SG4 predicts that zinc-blende InSb (ε$_{biax}$ = -0.8% in the (110) plane) has a volume per atom of 34 Å³ per atom. Measurements on unstrained InSb (F-43m) find a volume of 33.98 Å³/atom (diffraction). DFT (r2SCAN) gives MgPb$_{2}$S$_{2}$Se in I4mm a volume per atom of 25 Å³ per atom.